Computed values

compound & symmetry & theory & remark & calculated band gap [eV] & experiment \\
\hline
NaZnAs & P4/nmm & G0W0 with spin-orbit coupling & - & 1.29 & - \\
terbium orthotantalate & C2/c & HSE06 hybrid DFT & 4f levels left out & 5.73 & band gap 4.0 eV (optical transmittance) \\